Calculated properties

At the optB88-vdW level, SnAu₃ (space group Pmmn, No. 59) (remark: doubtful: it includes the strain energy of another functional's geometry) shows an energy of formation of 0.04 eV/atom.

At the HISS level, La₂BaO₂ (space group I4/mmm, No. 139) (using the BaY₂O₂ cell parameters) shows a theoretical band gap of 0.00 eV.

At the MVS level, Mo₅Ge₂Si₃ (space group P4/mmm, No. 123) shows a density of states within about 0.2 eV of the Fermi level of 0.954 states/eV per atom.

At the PBEsol+SOC level, Mg₂Ti₃ (space group R3̄m, No. 166) shows a net moment of 0.42 μB/atom.

At the MACE-MPA-0 (machine-learned potential) level, InAgLi₂Cl₆ (space group R3, No. 146) shows an energy of formation of -1.36 eV/atom.

According to optB88-vdW, HfGeTe (space group P4/nmm, No. 129) has a volume of 22.3 Å³/atom. Measurements on it find a volume of 21.22 Å³/atom (diffraction).

At the DFT-LDA level, Al₂MgSe₄ (space group I4̄2m, No. 121) shows a theoretical smallest direct gap of 1.945 eV.

According to DFT-LDA, Au₂MgSr (space group P4/mmm, No. 123) has a density of states within about 0.2 eV of the Fermi level of 0.451 states/eV per atom.

At the vdW-DF-cx level, Zn₂RuZr (space group P4/mmm, No. 123) (using the ZrRuAu₂ cell parameters) (remark: doubtful) shows a mean Fermi velocity of 4.180 10⁵ m/s.

According to r²SCAN, Cu₃SbTe₃S (space group R3m, No. 160) has a volume of 25.7 Å³/atom.

At the r²SCAN level, IrV (space group P4/mmm, No. 123) (using the VNi cell parameters) (remark: without LO-TO splitting) shows a top optical phonon of 351 cm-1.

At the r²SCAN level, Sn₂PbHgS₃Se (space group Pm, No. 6) shows a lowest optical phonon at the zone centre (negative if imaginary) of 38.04 cm⁻¹.

According to DFT-LDA, InGaBi2 (space group I-42d) (remark: without LO-TO splitting) has a top optical phonon of 184 cm-1.

According to sX-LDA, magnesium telluride (MgTe) (space group P4₂/mnm, No. 136) (external pressure of 0.5 GPa) has a theoretical smallest direct gap of 2.708 eV. When MgTe (F-43m) at ambient pressure is measured, the band gap is 3.6 eV.

At the MS-B86bl level, Co₂BaF₆ (space group P3̄1m, No. 162) (uniaxial [112̄0] strain of +2.4%) shows a largest spin moment on one atom of 2.760 μB.

At the GGA-PBEsol level, CuCdMg₂S₄ (space group R3m, No. 160) shows a volume of 17.1 Å³/atom.

At the GGA-PBEsol level, Sr₅SSe₄ (space group I4/mmm, No. 139) (remark: doubtful) shows a mean electron mass of 0.38 m_e.

According to r²SCAN, FeSi-type AlPt has a phonon-limited resistivity at 300 K of 22.6 μΩ cm. In experiments on it, the resistivity is 51 μΩ cm (cubic chiral B20 (FeSi type), single crystal, 300 K, electrical transport).

According to PET-MAD-S 1.6 (machine-learned potential), Sn₂Si₃Se₆ (space group C2, No. 5) (remark: without LO-TO splitting) has a top optical phonon of 298 cm-1.

At the HSE level, InBr₂I (space group P6₃/mmc, No. 194) (using the GaBr₂I cell parameters) shows a theoretical smallest direct gap of 1.452 eV.

At the r²SCAN+rVV10 level, Nb4Rh4Sn3Sb (space group P-43m) shows a volume of 19.4 Å³/atom.

According to HSE, Hg₃ZnTe₄ (space group R3m, No. 160) has a theoretical smallest direct gap of 0.268 eV.

At the r²SCAN level, IrMn₃ (space group Pm3̄m, No. 221) shows a density of states within about 0.2 eV of the Fermi level of 0.948 states/eV per atom, a mean Fermi velocity of 2.985 10⁵ m/s, a spin polarisation near the Fermi level of -26.97 % and a largest spin moment on one atom of 4.053 μB. In the lab, IrMn3 (Pm-3m) shows an ordered moment of 2.6 μB (L12 (AuCu3 type), for Mn).

According to GGA-PBEsol, GaMgNiRu (space group F4̄3m, No. 216) has an elastic constant C44 of 99.10 GPa, a Drude plasma energy (mean over directions) of 5.150 eV, a resistivity times mean free path, ρλ (mean over directions) of 11.13 10⁻¹⁶ Ω m², a Poisson's ratio (Hill average) of 0.288, a longitudinal speed of sound in a polycrystal of 5.759 km/s and a transverse speed of sound in a polycrystal of 3.140 km/s.

According to rMS-RPBEl, InAl₃Ca₂O₈ (space group Pm, No. 6) (remark: doubtful) has a hole mass (harmonic mean over directions) of 1.446 m_e.

At the HSE06+D3(BJ) level, LuBrI₂ (space group P2₁/m, No. 11) shows a theoretical smallest direct gap of 3.377 eV.

At the r²SCAN+D3(BJ) level, AgHS (space group Aem2) (-0.75% biaxial strain in the (100) plane) (remark: doubtful: it relaxed to a cell whose proportions differ from the given one's by over 8%) shows an energy relative to the unstrained cell of 0.054 meV/atom and a mean in-plane stress, positive in tension of -0.063 GPa.

According to r²SCAN, CuLaMgP₂ (space group P3m1, No. 156) (-1.6% isotropic strain within the (112̄0) plane) has an energy relative to the unstrained cell of 5.588 meV/atom and a mean in-plane stress, positive in tension of -2.769 GPa.

According to r²SCAN, rhombohedral gadolinium oxyfluoride has a volume of 13.8 Å³/atom.

According to SOGGA, NbTa7 (space group P4/mmm) has a volume of 17.6 Å³/atom.

At the AM05 level, Sc₂Y₂Ge₂N (space group I4/mmm, No. 139) shows a theoretical band gap of 0.00 eV.

At the GGA-PBEsol level, Ru₅NiPd₂ (space group I4/mmm, No. 139) shows a theoretical band gap of 0.00 eV.